Simulation summary

hexagonal close-packed Lu | r2SCAN | average volume per atom: 29.0 A^3/atom; vs lab value: volume 29.69 Å³/atom (diffraction)